DFT results

Within MACE-MPA-0 (machine-learned potential), BaAl2ZrO6 (P21/m) is found to have a V/N of 14.7 Å^3/atom.
Within r2SCAN, Ge2BiSb3Te8 (No. 8) (at p = 4 GPa) is found to have a V/N of 28.4 Å^3/atom.
Within PET-OMat-S (machine-learned potential), CoCu (No. 123) is found to have a V/N of 11.4 Å^3/atom.
Ge2CO6 (No. 21) was studied in MACE-MPA-0 (machine-learned potential), where its V/N equals 13.4 Å^3/atom.
Within PBE, Pt2GeSi (P4/mmm) (at 8 GPa) is found to have a V/N of 14.9 Å^3/atom.
Within r²SCAN+rVV10, Ge4SSeTe2 (No. 6) (biaxial ε_∥ = -2.4%, (001) plane) is found to have a V/N of 24.5 Å^3/atom.
Within PET-OMat-S (machine-learned potential), Ba2TiSnO6 (Fm-3m) (+0.8% biaxial strain in the (001) plane) is found to have a V/N of 14.0 Å^3/atom.
In3GaP2As2 (No. 8) (ε_[010] = +0.5%, uniaxial) was studied in MACE-MPA-0 (machine-learned potential), where its V/N equals 26.7 Å^3/atom.
Within MACE-MPA-0 (machine-learned potential), ZrSi3C2Ge2 (P3m1) is found to have a V/N of 15.1 Å^3/atom.
Within GFN1-xTB (tight binding), rock-salt PbTe (Fm-3m) (-2% biaxial strain in the (001) plane) is found to have a V/N of 28.9 Å^3/atom. When unstrained PbTe (Fm-3m) is measured, the volume is 33.36 Å³/atom (120 K, diffraction).
Hf3ZrS3Se5 (No. 156) (biaxial ε_∥ = +2.4%, (0001) plane) was studied in PBE+D3(BJ), where its V/N equals 24.1 Å^3/atom.
CaHfCd6 (No. 123) (ε_[100] = -0.8%, uniaxial) was studied in PET-OMat-S (machine-learned potential), where its V/N equals 23.1 Å^3/atom.
Within PET-OMAD-S+D3(BJ) (machine-learned potential), HgZnSe2 (No. 164) is found to have a V/N of 23.7 Å^3/atom.
4H-carborundum (biaxial ε_∥ = +0.8%, (11-20) plane) was studied in GFN1-xTB (tight binding), where its V/N equals 11.4 Å^3/atom. As measured, unstrained SiC (R3m) has a volume of 10.33 Å³/atom (diffraction).
Within PBEsol, ZrSiC2 (No. 6) is found to have a V/N of 11.8 Å^3/atom.
lithium bromide (No. 194) was studied in PET-OMAD-S+D3(BJ) (machine-learned potential), where its V/N equals 18.6 Å^3/atom. In experiments on LiBr (Fm-3m), the volume is 20.81 Å³/atom (diffraction).
SnSi4C5 (No. 156) was studied in PET-OMAD-S (machine-learned potential), where its V/N equals 11.4 Å^3/atom.
tetragonal lead titanium oxide (No. 99) (biaxial ε_∥ = -1.5%, (001) plane) was studied in LDA, where its V/N equals 12.3 Å^3/atom. Experiment gives unstrained PbTiO3 (P4mm) a volume of 12.62 Å³/atom (298 K, diffraction).
Within SevenNet-0 (machine-learned potential), InCu3O2 (No. 166) (remark: doubtful: it relaxed to a cell whose proportions differ from the given one's by over 8%) is found to have a V/N of 14.7 Å^3/atom.
Within PBE, Na2CuSi2O6 (No. 14) is found to have a V/N of 13.5 Å^3/atom.
ZnTlInO4 (No. 160) was studied in r2SCAN, where its V/N equals 13.6 Å^3/atom.
CeAu4Si2 (No. 65) (biaxial ε_∥ = +3%, (100) plane) was studied in PBE, where its V/N equals 19.6 Å^3/atom.
Within PBE, iron monoantimonide (No. 194) (spin-unpolarized) is found to have a V/N of 17.1 Å^3/atom.
MoReS2Te2 (P-6m2) was studied in rev-vdW-DF2, where its V/N equals 21.6 Å^3/atom.
BaCuF4 (No. 36) (ε_[001] = -3%, uniaxial) was studied in PBEsol, where its V/N equals 13.9 Å^3/atom. In the lab, unstrained BaCuF4 (Cmc21) shows a volume of 14.46 Å³/atom (diffraction).
alpha-Sn2P2O7 (P21/c) was studied in MACE-MPA-0 (machine-learned potential), where its V/N equals 16.5 Å^3/atom. As measured, Sn2P2O7 (P-1) has a volume of 15.19 Å³/atom (293 K, diffraction).
Within PBEsol, SiZrO4 (Cmmm) (at 3 GPa) is found to have a V/N of 10.2 Å^3/atom. When SiZrO4 (I41/amd) at ambient pressure is measured, the volume is 10.91 Å³/atom (diffraction).
MgCuAl4O8 (No. 216) was studied in PBEsol, where its V/N equals 9.5 Å^3/atom.
IrCo2 (No. 164) (ε_[0001] = +2.4%, uniaxial) was studied in MACE-MPA-0 (machine-learned potential) (remark: not the ground state), where its V/N equals 12.6 Å^3/atom.
disilicon dinitride oxide (No. 139) (at p = 4.5 GPa) was studied in PBEsol, where its V/N equals 10.7 Å^3/atom. In the lab, Si2N2O (Cmc21) at ambient pressure shows a volume of 11.82 Å³/atom (diffraction).
ceria (cerium(IV) oxide) (ε_[111] = +1.5%, uniaxial) was studied in r2SCAN, where its V/N equals 13.4 Å^3/atom. Measurements on unstrained CeO2 (Fm-3m) find a volume of 13.20 Å³/atom (diffraction).
Within EAM (force field), FePtPdNi (Pmmm) is found to have a V/N of 12.9 Å^3/atom.